DFT results

At the rev-vdW-DF2 level, hexagonal ruthenium monoaluminide [P6_3/mmc] (at the lattice parameters of AgAl) shows a mean density of states in a window of roughly ±0.2 eV centred on EF of 1.253 states/eV per atom and an average band velocity magnitude at EF of 3.044 10⁵ m/s.
According to GW (G₀W₀@PBE), tetragonal MgHgS2 [P-4m2] has a computed smallest direct gap of 1.960 eV.
According to PBEsol, alpha-elemental tin has a Poisson's ratio νH in the Hill approximation of 0.277, an empirical Vickers hardness estimate of 3.312 GPa, a polycrystalline longitudinal sound velocity of 3.555 km/s, an isotropic aggregate VS of 1.973 km/s and an elastic-constant Debye temperature TD of 200.1 K. When it is measured, the Debye temperature is 210 K (gray, calorimetric, low-temperature limit). When Sn (I41/amd) is measured, the Poisson's ratio is 0.34 (298 K), the Vickers hardness is 5 kgf/mm², the longitudinal speed of sound is 3.43 km/s and the transverse speed of sound is 1.67 km/s (298 K).
According to rigid-ion Morse (force field), rhombohedral MgZnO2 [R3m] (ε_biax = +1.5% in the (0001) plane) has a cell volume per atom of 12.1 A^3/atom.
At the PBEsol level, rock-salt YS [Fm-3m] shows an elastic-constant Debye temperature TD of 377.6 K. Measurements on it find a Debye temperature of 387 K (NaCl structure, from elastic constants).
At the PET-OMAD-S (machine-learned potential) level, Ta [Im-3m] (+1% biaxial strain in the (001) plane) shows a cell volume per atom of 17.7 A^3/atom. Experiment gives unstrained Ta (Im-3m) a volume of 18.06 Å³/atom (diffraction).
At the PBEsol level, wurtzite cadmium monosulfide shows a C33 of 96.36 GPa, a C44 of 15.15 GPa, a Poisson's ratio νH in the Hill approximation of 0.372, a polycrystalline longitudinal sound velocity of 4.191 km/s, an isotropic aggregate VS of 1.893 km/s and an elastic-constant Debye temperature TD of 218.5 K. Measurements on it find a C33 of 93.8 GPa (hexagonal, class 6mm), a C44 of 14.3 GPa (wurtzite, single crystal, isothermal, static bending and torsion), a Poisson's ratio of 0.38 (hexagonal, 293 K, polycrystal average from single-crystal data), a longitudinal speed of sound of 4.5 km/s (single crystal, 300 K, piezoelectrically active mode), a transverse speed of sound of 1.8 km/s (300 K) and a Debye temperature of 216 K (calorimetric, low-temperature limit, T = 0; Mn impurity present).
According to PBEsol, B1 strontium monotelluride has a cell volume per atom of 36.2 A^3/atom.
At the PBEsol level, α-LiAlO2 [R-3m] shows a GH of 107.9 GPa, an isotropic Young's modulus in the Voigt–Reuss–Hill (VRH) scheme of 260.5 GPa, a C11 of 413.2 GPa, a C12 of 88.68 GPa and a C13 of 31.10 GPa.
At the PBEsol level, rock salt columbium carbide [Fm-3m] (at 4 gigapascals) shows a mean density of states in a window of roughly ±0.2 eV centred on EF of 0.355 states/eV per atom, an average band velocity magnitude at EF of 8.285 10⁵ m/s, a GH of 229.5 GPa, an isotropic Young's modulus in the Voigt–Reuss–Hill (VRH) scheme of 561.5 GPa, a C11 of 760.1 GPa and a C12 of 127.8 GPa. Measurements on NbC (B1, Fm-3m) at ambient pressure find a shear modulus of 188 GPa (300 K). Measurements on NbC (Fm-3m) at ambient pressure find a Young's modulus of 580 GPa. Measurements on NbC (rock salt, Fm-3m) at ambient pressure find a C11 of 620 GPa (single crystal) and a C12 of 200 GPa (single crystal).
According to PBEsol, CdPbSe2 [P-4m2] (remark: doubtful: the cell is unstable against strain in DFT) has a C11 of 51.38 GPa, a C12 of 31.35 GPa, a C13 of 39.73 GPa, a C33 of 53.52 GPa and a C44 of -16.59 GPa.
At the r2SCAN level, LiBaAs [P-6m2] (at 0.5 GPa) shows an electron effective mass m* of 0.20 m₀.
According to PW91, zinc blende indium monophosphide (+2% biaxial strain in (111), no Poisson relaxation) has an elastic strain energy of 9.195 meV atom⁻¹ and a ⟨σ∥⟩ (tension positive) of 2.695 GPa.
According to PBEsol, cubic Ca3NSb [Pm-3m] has a computed E_gap of 0.32 eV.
At the PBEsol level, α-quartz SiO2 [P3121] (+1.5% biaxial strain in the (0001) plane) (remark: doubtful) shows a lattice thermal conductivity at 300 K, averaged over x, y and z of 3.803 W/(m K), a c-axis lattice thermal conductivity at 300 K of 4.980 W/(m K) and an orientation-averaged phonon thermal conductivity at 300 K for isotopically pure material of 3.810 W/(m K). Experiment gives unstrained SiO2 (quartz, P3121) a thermal conductivity of 7.6 W/(m K) (293 K) and a thermal conductivity of 0.104 W/(cm K) (single crystal, along c, 300 K, recommended values, high purity).
At the PET-OMat-S (machine-learned potential) level, wurtzite BP [P63mc] shows a ΔEf of -0.41 eV per atom. Measurements on BP (F-43m) find a formation enthalpy of -115 kJ/mol (give or take 0.024, from β-rhombohedral boron and white phosphorus, at 298 K, by fluorine combustion calorimetry).
At the r2SCAN level, tetragonal Al2Pt [I4/mmm] shows a mean density of states in a window of roughly ±0.2 eV centred on EF of 0.225 states/eV per atom and an average band velocity magnitude at EF of 9.878 10⁵ m/s.
At the HSE03 level, trigonal TiVCN [P3m1] shows a computed E_gap of 0.00 eV.
According to LDA, GaBP2 [R3m] (remark: doubtful: the gap is so narrow that the bands may be inverted) has a reciprocal of the direction-averaged inverse hole effective mass of 0.259 m₀.
According to PBE, rock-salt SnAs [Fm-3m] (+2% uniaxial strain along [001], other dimensions held) has a mean density of states in a window of roughly ±0.2 eV centred on EF of 0.340 states/eV per atom, an average band velocity magnitude at EF of 14.07 10⁵ m/s, an elastic strain energy of 4.071 meV atom⁻¹ and a uniaxial stress (+ tensile, − compressive) of 2.558 GPa.
At the HSE06@PBE level, Ga3NP2 [Imm2] shows a computed smallest direct gap of 1.154 eV.
At the r2SCAN level, rhombohedral BaTiO3 [R3m] (+3% uniaxial strain along [0001]) shows a computed E_gap of 2.98 eV. Experimentally, unstrained BaTiO3 (P4mm) has a band gap of 3.25 eV.
According to GW (G₀W₀@PBE), rock salt barium monoselenide (ε_biax = +1% in the (001) plane) has a computed smallest direct gap of 3.266 eV. In the lab, unstrained BaSe (NaCl type, Fm-3m) shows a smallest direct gap of 3.66 eV (single crystal, 2 K, direct gap at X point).
According to optB88-vdW, RhIrAgCu [P3m1] has a ΔEf of 0.14 eV per atom.